How well do first-principles methods describe CsCO2N5 (C2/c)?

Volume: calculated: r2SCAN meta-GGA 15.73 Å³/atom | measured: 15.26 Å³/atom (100 K, diffraction)